Calculated properties

In experiments on AlH3 (R-3c), the optical gap is 3.72 eV (powder, UV-vis diffuse reflectance absorption edge). With HSE06+D3(BJ), we obtain for AlH3 (space group Pnnm) a theoretical smallest direct gap of 4.489 eV. With PBE, we obtain for the AlInGa4P4As2 (010) surface (space group Cm) (11.9 Å slab) a theoretical smallest direct gap of 1.421 eV. Calculations on HgCdS2 (space group P6_3mc) with HSE06@PBE yield a theoretical smallest direct gap of 1.121 eV. With HSE06, we obtain for the Mg2ZnO3 (10-10) surface (space group P-3m1) (10.4 Å slab) a theoretical smallest direct gap of 1.201 eV.